Simulation summary

r²SCAN+SOC predicts that Br₅Cs₂ISi (No. 107) has a magnitude of the valence-band spin splitting of 0.00 meV, a spin-orbit-induced spin splitting in the conduction band of 0.00 meV and a spin-splitting strength α in the conduction band of 0.08 eV Å.

r²SCAN+rVV10 predicts that HgTl₂S (mercury thallium sulfide) (No. 160) has a DOS at the Fermi level (SOC included) of 0.11 per eV per atom.

r²SCAN+U gives ZnFeSi4O10 (P4/ncc) a Zn 3d electron count per atom (filled states) of 10, a VBM-referenced center of mass of the occupied Zn 3d partial DOS of -5.11 eV, a Fe 3d electron count per atom (filled states) of 6.1, a VBM-referenced center of mass of the occupied Fe 3d partial DOS of -3.24 eV, a Si 3p electron count per atom (filled states) of 0.9 and a VBM-referenced center of mass of the occupied Si 3p partial DOS of -6.06 eV.

r2SCAN meta-GGA gives Bi2Ga4O9 (Pbam) a Bi 6s electron count per atom (filled states) of 1.7, a VBM-referenced center of mass of the occupied Bi 6s partial DOS of -7.85 eV, a Bi 6p electron count per atom (filled states) of 1.4, a VBM-referenced center of mass of the occupied Bi 6p partial DOS of -2.99 eV, a Ga 4s electron count per atom (filled states) of 0.5 and a VBM-referenced center of mass of the occupied Ga 4s partial DOS of -5.52 eV.

r²SCAN+rVV10 gives Rb3YPu2S6 (C2/m) a mean Bader atomic volume of rubidium of 27.6 Å³, a mean Bader atomic volume of yttrium of 14.8 Å³, a mean Bader atomic volume of plutonium of 20.8 Å³ and a mean Bader atomic volume of sulfur of 32.7 Å³.

r2SCAN meta-GGA gives intermetallic La₂Mg₄RhCu (No. 38) an imaginary part of the dielectric constant due to interband transitions at 0.5 eV of 65, an imaginary part of the dielectric constant due to interband transitions at 0.75 eV of 46, an imaginary part of the dielectric constant due to interband transitions at 1 eV of 32, an imaginary part of the dielectric constant due to interband transitions at 1.25 eV of 28, an imaginary part of the dielectric constant due to interband transitions at 1.5 eV of 24 and an imaginary part of the dielectric constant due to interband transitions at 2 eV of 20.

r2SCAN meta-GGA gives Mg16AuAl12 (Cm) a stiffness coefficient c44 of 36.9 GPa, a stiffness coefficient c55 of 24.3 GPa, a stiffness coefficient c66 of 22.1 GPa, a stiffness coefficient c15 of -1.4 GPa, a stiffness coefficient c25 of 0.1 GPa and a stiffness coefficient c35 of -2.4 GPa.

r2SCAN meta-GGA predicts that intermetallic Mg₃Pd₄Au (No. 47) has a maximum ρλ over the transport axes of 21.1 ×10⁻¹⁶ Ω m².

r2SCAN meta-GGA gives intermetallic CoAl₃ (No. 62) a mean ε2 over 800–2500 nm (interband only, no Drude term) of 25.

r2SCAN meta-GGA gives Y4Zn2S (C2/m) a plasma frequency ω_p of 2.20 eV, an rms electron group velocity at E_F of 3.12 ×10⁵ m/s, a bulk resistivity × electron mean free path of 35.6 ×10⁻¹⁶ Ω m², a minimum unscreened plasma frequency of 1.00 eV, an ω_p,max of 3.44 eV and a ρλ product along the best axis of 15.5 ×10⁻¹⁶ Ω m².

r2SCAN meta-GGA predicts that ErRu₂P₂ (erbium ruthenium phosphide) (No. 139) has a V/N of 15.3 A^3/atom.

r2SCAN meta-GGA gives NiIrSi₂ (nickel iridium silicide) (No. 25) a maximum ρλ over the transport axes of 18.7 ×10⁻¹⁶ Ω m².

r2SCAN meta-GGA predicts that intermetallic MgRh₄ (No. 87) has a Rh 4d electron count per atom (filled states) of 8.3 and a centroid of the occupied Rh 4d PDOS (E_F = 0) of -2.76 eV.

r²SCAN+rVV10 predicts that CuMgIn₂Te₄ (copper magnesium indium telluride) (No. 121) has an abs. cross section per particle volume (small sphere in water, 400–700 nm) of 8.1 μm²/μm³ and an abs. cross section per particle volume (small sphere in water, 700–1350 nm) of 4.3 μm²/μm³.

r2SCAN meta-GGA predicts that Li₂CaTiO₄ (lithium calcium titanium oxide) (No. 121) has an E_hull of 25 meV atom⁻¹, a cohesive energy of the solid of 5.59 eV per atom and a crystal density of 3.10 g/cm3.

r2SCAN meta-GGA predicts that Sr2Cu2Sn (Immm) has a principal component of the electric field gradient at the strontium site of 2.94 ×10²¹ V/m², a Sr quadrupolar asymmetry parameter η_Q of 0.48, a magnitude of e²qQ/h at the Sr site of 21.7 MHz, a maximum strontium nuclear quadrupole resonance (NQR) frequency of 3.55 MHz, a principal component of the electric field gradient at the copper site of 8.02 ×10²¹ V/m² and a Cu quadrupolar asymmetry parameter η_Q of 0.04.

r2SCAN meta-GGA gives SrCo2Al5 (Immm) a nearest-neighbour bond length d(Co–Al) of 2.25 Å and a nearest-neighbour bond length d(Sr–Co) of 3.37 Å.

r²SCAN+rVV10 shifted to the HSE06 gap gives La₇RuBr₁₂ (lanthanum ruthenium bromide) (No. 148) a RI (long-wavelength limit) of 3.31, an electronic contribution to the dielectric constant of 10.9, a 589 nm refractive index of 2.05, an optical birefringence (λ → ∞) of 1.470, a birefringence at a wavelength of 589 nm of 0.218 and a lowest photon energy with direct absorption coefficient α_dir ≥ 1 μm⁻¹ of 0.46 eV.

r²SCAN+rVV10 gives BiCsSSe (No. 160) a Cs 5p electron count per atom (filled states) of 6.0, a VBM-referenced center of mass of the occupied Cs 5p partial DOS of -8.24 eV, a Bi 6s electron count per atom (filled states) of 2.0, a VBM-referenced center of mass of the occupied Bi 6s partial DOS of -9.59 eV, a Bi 6p electron count per atom (filled states) of 2.2 and a Se 4p electron count per atom (filled states) of 4.8.

GW (G0W0@r²SCAN) gives B-type dysprosium sesquioxide (remark: 4f levels left out) a theoretical direct gap E_g^dir of 6.44 eV, a QP renormalization factor Z_VBM of 0.78 and a Z factor at the conduction band edge of 0.84. Experiment gives Dy2O3 (Ia-3) a band gap of 4.9 eV (optical edge).

r2SCAN meta-GGA gives Na2ZrOsO6 (Fm-3m) a colour parameter L* of 46, a colour parameter a* of -7, a colour coordinate b* of -20 and a metric chroma C*_ab of 22.

r²SCAN+rVV10 gives C16H13BrN2O3 (Cc) a theoretical direct gap E_g^dir of 2.64 eV.

r2SCAN meta-GGA predicts that bismuth indate (BiInO₃) (No. 15) has a bulk modulus of 86 GPa.

r2SCAN meta-GGA gives cesium trifluorostannate (CsSnF₃) (No. 62) an average electron effective mass of 1.50 m_e.